compound & space group & case & method & remark & result & experiment \\
\hline
Zn$_4$Sc$_3$Si$_4$ & Immm & - & PET-OMat-S (machine-learned potential) & - & lowest zone-center optical phonon frequency (negative if imaginary) 41.56 cm⁻¹ & - \\
PdCoFe$_{10}$ & C2/m & under uniaxial strain of +2% in the [010] direction & r²SCAN & - & net spin moment 2.5 Bohr magnetons per atom & - \\
Zr$_4$GeC$_2$Se & P$\bar{6}$m2 & - & HSE06 & - & E$_{form}$ -1.2 eV atom⁻¹ & - \\
TlCoRhTi & F$\bar{4}$3m & - & SevenNet-0 (machine-learned potential) & - & K$_0$ 158 GPa & - \\
AuInGeSe2S2 & C2 & +1.6% uniaxial strain along [100], other dimensions held & LDA & - & theoretical minimum direct band gap 0.710 eV & - \\
AgAlSe2 & P-4m2 & -3% biaxial strain in the (001) plane & PET-MAD-S 1.6 (machine-learned potential) & - & volume per atom 24 Å3/atom & unstrained AgAlSe2 (I-42d): volume = 23.83 Å³/atom (diffraction) \\
4H hexagonal silver & - & under uniaxial strain of -3% in the [0001] direction & AM05 & - & average DOS within approximately ±0.2 eV of the Fermi level 0.279 states/eV per atom; mean Fermi speed 13.39 10⁵ m/s & - \\
Pt$_3$Fe$_5$ & C2/m & - & PBEsol & - & volume per atom 13 Å3/atom & - \\
CsGeO$_6$Br & P312 & - & HSE06 & - & E$_{form}$ -0.6 eV atom⁻¹ & - \\
Sr3Mg3In2Ga & P-62m & - & SOGGA & doubtful & average DOS within approximately ±0.2 eV of the Fermi level 0.614 states/eV per atom & - \\
CrHgF$_6$ & R$\bar{3}$ & - & AM05 & - & net spin moment 0.2 Bohr magnetons per atom & - \\
Pb2SnHgS4 & P2/m & on the lattice of Pb2SnHgSe4 & HSE06 & - & theoretical band gap 0.0 eV & - \\
AlPt$_2$Nb & Fm$\bar{3}$m & - & MS1 & - & volume per atom 16 Å3/atom & - \\
CoO (cobalt(II) oxide) & F$\bar{4}$3m & spin arrangement: tetrahedral & LDA & - & largest local magnetic moment (spin contribution) 1.321 μ_B; energy relative to the state initialized with parallel spins 9.413 meV per Co atom & CoO (NaCl type, Fm-3m): ordered moment = 3.8 μB (for Co, extrapolated to 0 K) \\
AgNb$_2$ & Fmmm & in the unit cell of Mo$_2$Ag & r²SCAN & - & mean nearest-neighbour distance 2.707 angstrom; average of the 14 shortest interatomic distances from the Nb site 2.942 angstrom & - \\
GaPt$_6$Nb & P4/mmm & - & PBEsol & - & K$_0$ 260 GPa & - \\